Calculated properties

According to r2SCAN+rVV10, Nb2Ru [P-3m1] (on the lattice of Hf2Ru) has a calculated bandgap of 0.00 eV. At the hybrid DFT (HSE06) level, tetragonal AlGaAgCuO4 [I-4, no. 82] (remark: doubtful) shows a calculated bandgap of 1.16 eV. At the DFT (r2SCAN) level, monoclinic HgZn2SeTe2 [Cm, no. 8] shows a volume per atom of 28.6 Å3/atom. At the r2SCAN+SOC level, orthorhombic MoV [Cmmm, no. 65] shows a volume per atom of 14.4 Å3/atom. As measured, Zn0.40Cd0.60Te (alloy, F-43m) has a band gap of 1.84 eV (film, 4.5 K, exciton photoluminescence plus binding energy). At the HSEsol level, rhombohedral Zn2Cd3Te5 [R3m, no. 160] shows a calculated bandgap of 1.61 eV. At the DFT (r2SCAN) level, tetragonal AgPtZn2 [P4/mmm, no. 123] shows a density ρ of 12.22 g/cm^3, an average distance from each atom to its closest neighbor of 2.682 Å, a lattice parameter a of 4.532 Å, a lattice constant c of 2.869 Å and an average of the 14 shortest interatomic distances from the Zn site of 2.858 Å. According to PBEsol+D3(BJ), BeO [P42/mnm] (+1.2% biaxial strain in the (100) plane) has an E_strain of 2.577 meV/atom and a mean in-plane stress (negative in compression) of 4.971 GPa. At the hybrid DFT (HSE06) level, monoclinic BiTeSe [C2/m, no. 12] shows a calculated lowest direct bandgap of 0.728 eV. According to PET-OMAD-S (machine-learned potential), La4Ag3Zn [P4/mmm] has a formation energy from the elements of -0.35 eV atom⁻¹. At the HSE12s level, orthorhombic cobalt digermanide [Pnnm, no. 58] (keeping the IrGe2 lattice) (remark: without LO-TO splitting) shows a top zone-centre optical mode of 323 cm-1. According to r2SCAN+rVV10, trigonal Co9Ti2Ta [P-3m1, no. 164] has an average DOS within approximately ±0.4 eV of the Fermi level of 1.034 states/eV per atom. According to DFT-PBEsol, MgZn3O4 [P-43m] (at 8 GPa) has a lowest zone-centre optic mode frequency (negative when imaginary) of 116.5 cm-1, an average lattice thermal conductivity at room temperature of 29.10 W/(m K) and an orientation-averaged phonon thermal conductivity at room temperature for isotopically pure material of 32.11 W/(m K). At the HISS level, orthorhombic AlLaSe2 [Pmn21, no. 31] shows a calculated lowest direct bandgap of 2.141 eV, a direction-averaged hole mass mh (harmonic mean) of 0.461 m_e, a G_VRH of 40.71 GPa, an E_Hill of 97.25 GPa, a Hill-averaged Poisson ratio of 0.194 and an aggregate compressional wave velocity VP of 4.404 km s⁻¹. At the BEEF-vdW level, trigonal Pt3TeSe5 [P3m1, no. 156] shows an average DOS within approximately ±0.2 eV of the Fermi level of 0.254 states/eV per atom. As measured, unstrained Mg2SiO4 (forsterite, Pnma) has a band gap of 8.4 eV (single crystal). At the PBEsol+D3(BJ) level, ringwoodite (magnesium orthosilicate) (+3% biaxial strain parallel to (110)) shows a calculated bandgap of 4.41 eV. According to RPA@r2SCAN, Ti3VAl2C2 [P3m1] has a formation energy from the elements of -0.69 eV atom⁻¹.